CdAl2S4 (Cmcm, no. 63) / r²SCAN, Reuss's bound at 300 K / B_R (300 K, r2SCAN): 27.6 GPa [measured: CdAl2S4 (I-4): bulk modulus = 44.6 GPa (powder, high-pressure X-ray diffraction)]
Hf2Mn3Co (P4332, no. 212) / r²SCAN, Reuss's bound at 300 K / B_R (300 K, r2SCAN): 112.2 GPa
SrN2 (I4/mmm) / r²SCAN, Reuss's bound at 300 K / B_R (300 K, r2SCAN): 65.9 GPa [measured: bulk modulus = 78 GPa (298 K, synchrotron powder XRD in a diamond-anvil cell)]
AlB2-type MnB2 (P6/mmm) / r²SCAN, Reuss's bound at 300 K / B_R (300 K, r2SCAN): 173.6 GPa [measured: bulk modulus = 169.9 GPa (powder, X-ray diffraction in a diamond anvil cell)]
MnCoZn2 (Immm) / r²SCAN, Reuss's bound at 300 K / B_R (300 K, r2SCAN): 110.9 GPa
HfZrNbAl (Amm2, no. 38) / r²SCAN, Reuss's bound at 300 K / B_R (300 K, r2SCAN): 118.5 GPa
Y2RuB6 (Pbam, no. 55) / r²SCAN, Reuss's bound at 300 K / B_R (300 K, r2SCAN): 197.6 GPa
ZrSn2O6 (Pbcn, no. 60) / r²SCAN, Reuss's bound at 300 K / B_R (300 K, r2SCAN): 185.5 GPa
Fe4CoGa2 (R-3m, no. 166) / r²SCAN, Reuss's bound at 300 K / B_R (300 K, r2SCAN): 141.1 GPa
YThB5 (Pnma) / r²SCAN, Reuss's bound at 300 K / B_R (300 K, r2SCAN): 134.4 GPa
ZnPdO2 (P42/mmc, no. 131) / r²SCAN, Reuss's bound at 300 K / B_R (300 K, r2SCAN): 158.0 GPa
NbBO4 (I41/amd, no. 141) / r²SCAN, Reuss's bound at 300 K / B_R (300 K, r2SCAN): 262.0 GPa